Calculated properties

ZrTaCSi [P4/mmm]; GGA-PBE; mean density of states in a window of roughly ±0.2 eV centred on E_F 0.397 states/eV per atom; mean Fermi speed 5.558 10⁵ m/s
tantalum niobium vanadium oxide (TaNb2VO10) [#6], pressure: 8 GPa; GGA-PBEsol; calculated direct gap E_g,dir 1.886 eV
zirconium nitride (ZrN) [#194], (0001) in-plane biaxial strain of -3%; r²SCAN (remark: doubtful); mean Fermi speed 4.862 10⁵ m/s
iridium palladium germanide (IrPdGe) [#129]; SevenNet-0 (machine-learned potential); ΔE_f -0.4 eV/atom
tantalum niobium molybdenum carbide (Ta2NbMoC4) [#12], (100)-plane biaxial strain: +1.5%, cell clamped out of plane; GGA-PBEsol; average nearest-neighbor distance 2.209 Å; shortest Mo–neighbor distance in the first coordination shell 2.235 Å; d_max from Mo to its first coordination shell 2.245 Å
LiFeAs2O7 [#5]; GGA-PBEsol; ρ 4.176 g/cc; average nearest-neighbor distance 1.755 Å; a 6.664 Å; lattice constant b 8.336 Å; lattice constant c 4.790 Å; lattice parameter β (conventional cell) 104.0 degrees
SiGe [Pmma], -2.4% uniaxial strain along [001]; GGA-PBEsol (remark: without LO-TO splitting); ω_max(Γ) 486 cm-1 [measured: Si0.5Ge0.5 (diamond-type random alloy, Fd-3m): highest zone-centre phonon 490 cm⁻¹ (film, 300 K, Raman scattering)]
tantalum niobium nitride (TaNb5N6) [#25]; PET-OMAD-S (machine-learned potential); atomic volume 11 A^3/atom
gold tin antimonide (AuSn2Sb2) [#41], (001)-plane biaxial strain: +2%, cell clamped out of plane; GGA-PBEsol; calculated bandgap 0.0 eV
Pt2PAsSe6 [#8]; DFT-LDA; mean density of states in a window of roughly ±0.2 eV centred on E_F 0.565 states/eV per atom
Ag3In4 intermetallic [#139]; GGA-PBE; calculated bandgap 0.0 eV
monoclinic ZrO2 [P21/c]; PBE0@PBE; calculated bandgap 6.3 eV [measured: band gap 5.5 eV]
zinc telluride (ZnTe); GGA-PBEsol (remark: without LO-TO splitting); ω_max(Γ) 182 cm-1 [measured: highest zone-centre phonon 177 cm⁻¹ (zinc blende, single crystal, 300 K, off-resonance Raman)]
Ag; GGA-PBE; bulk modulus K 91 GPa [measured: bulk modulus 100 GPa (fcc, commercial purity)]
MoZrS4 [Cmmm]; GGA-PBEsol; calculated bandgap 0.0 eV
molybdenum cobalt silicide (MoCo2Si) [#225], in the CrCo2Si lattice; r²SCAN; magnetic moment per atom 1.0 μB/atom
ordered Ga0.5Al0.5As [#156]; GFN1-xTB (tight binding); total energy with respect to the Cm structure -5.01 meV atom⁻¹
strontium zirconium titanium oxide (Sr2ZrTiO6) [#123], pressure: 15 GPa; PBE0; calculated bandgap 4.8 eV
ordered Ga0.4Al0.6 [#12], (001) in-plane biaxial strain of -2.4%; GGA-PBE (remark: doubtful); energy difference ΔE with respect to the unstrained lattice 5.112 meV atom⁻¹
ordered AlAs0.5Sb0.5 [#156], uniaxial [1-100] strain of +2%, laterally clamped; PBE+D3; calculated direct gap E_g,dir 0.442 eV
indium gallium arsenide (In2GaAs3) [#186], (0001) in-plane biaxial strain of +0.5%; DFT-LDA; energy difference ΔE with respect to the unstrained lattice 0.538 meV atom⁻¹; mean biaxial stress (tension positive) 0.654 GPa
titanium nitride (TiN), uniaxial [001] strain of +2%, laterally clamped; GGA-PBEsol; total density of states (TDOS) at E_F 0.419 states/eV per atom; mean Fermi speed 7.169 10⁵ m/s; energy difference ΔE with respect to the unstrained lattice 7.077 meV atom⁻¹; σ (uniaxial, tension positive) 11.75 GPa
LiIrGa2 [Fm-3m], -1.5% biaxial strain in the (001) plane; r²SCAN; mean density of states in a window of roughly ±0.2 eV centred on E_F 0.356 states/eV per atom; mean Fermi speed 8.646 10⁵ m/s; energy difference ΔE with respect to the unstrained lattice 0.652 meV atom⁻¹; mean biaxial stress (tension positive) -0.629 GPa
strontium tin sulfide (SrSnS3) [#62]; HSE06@PBE; calculated direct gap E_g,dir 1.371 eV